| Compound | Space group | Case | Functional | Remark | Result | experiment |
|---|---|---|---|---|---|---|
| scandium indium aluminum oxide Sc2InAlO6 | R3 | R3 chemical order, 77% hetero-pairs | PBE | - | crystal density 4.776 g/cm³; mean nearest-neighbour (NN) spacing 1.997 Å; unit-cell edge length a 5.278 Å; lattice parameter c 28.34 Å | - |
| Co-Au compound CoAu | R-3m | - | PBEsol | - | crystal density 15.13 g/cm³; mean nearest-neighbour (NN) spacing 2.674 Å; unit-cell edge length a 2.744 Å; lattice parameter c 12.92 Å; average nearest-neighbor distance at the 12-coordinate Co site 2.709 Å | - |
| SnTe2 | Fd-3m | - | PBE | - | crystal density 6.124 g/cm³; mean nearest-neighbour (NN) spacing 2.997 Å; unit-cell edge length a 11.75 Å; average nearest-neighbor distance at the 3-coordinate Te site 2.997 Å | - |
| Cd7HgS6Te2 | P3m1 | - | PBEsol | - | crystal density 5.495 g/cm³; mean nearest-neighbour (NN) spacing 2.561 Å; unit-cell edge length a 4.241 Å; lattice parameter c 27.84 Å; average nearest-neighbor distance at the 4-coordinate Cd site 2.612 Å | - |
| WSnS2Se2 | P3m1 | - | rVV10 | - | crystal density 6.414 g/cm³; mean nearest-neighbour (NN) spacing 2.582 Å; unit-cell edge length a 3.614 Å; lattice parameter c 12.01 Å; average nearest-neighbor distance at the 6-coordinate W site 2.560 Å | - |
| CuGe2SnO5 | P3m1 | - | rev-vdW-DF2 | - | crystal density 5.096 g/cm³; mean nearest-neighbour (NN) spacing 2.021 Å; unit-cell edge length a 3.173 Å; lattice parameter c 15.23 Å; average nearest-neighbor distance at the 3-coordinate Cu site 1.833 Å | - |
| GaIn3NAs3 | Pmm2 | - | r2SCAN | - | crystal density 5.825 g/cm³; mean nearest-neighbour (NN) spacing 2.430 Å; unit-cell edge length a 4.012 Å; lattice parameter b 4.082 Å; lattice parameter c 11.37 Å; average nearest-neighbor distance at the 4-coordinate N site 2.231 Å | - |
| cubic ZrN | - | - | r2SCAN | - | crystal density 7.239 g/cm³; mean nearest-neighbour (NN) spacing 2.294 Å; unit-cell edge length a 4.588 Å; average nearest-neighbor distance at the 6-coordinate Zr site 2.294 Å | density 7.349 g/cm³ (NaCl type, X-ray density), a = 4.575 Å |
| α-cristobalite GeO2 | P41212 | - | PBE | - | crystal density 3.685 g/cm³; mean nearest-neighbour (NN) spacing 1.779 Å; unit-cell edge length a 5.078 Å; lattice parameter c 7.313 Å; closest interatomic contact involving germanium 1.779 Å | a = 4.99, c = 7.06 Å (α-cristobalite type); GeO2 (rutile, P42/mnm): density 6.286 g/cm³ (293 K, X-ray) |
| tungsten titanium chromium nitride WTi2CrN4 | P-3m1 | - | PBE | not the ground state | crystal density 8.357 g/cm³; mean nearest-neighbour (NN) spacing 2.123 Å; unit-cell edge length a 2.867 Å; lattice parameter c 10.82 Å; average nearest-neighbor distance at the 6-coordinate Ti site 2.152 Å | - |
| half-Heusler ZnLiP | - | - | PBEsol | - | crystal density 3.756 g/cm³; mean nearest-neighbour (NN) spacing 2.457 Å; unit-cell edge length a 5.674 Å; average nearest-neighbor distance at the 8-coordinate P site 2.457 Å | a = 5.755 Å (MgAgAs type) |
| LaScTa2O8 | C2 | - | PBE | - | crystal density 7.327 g/cm³; mean nearest-neighbour (NN) spacing 1.985 Å; unit-cell edge length a 7.011 Å; lattice parameter b 11.12 Å; lattice parameter c 5.066 Å; β (conventional cell) 129.4 deg | - |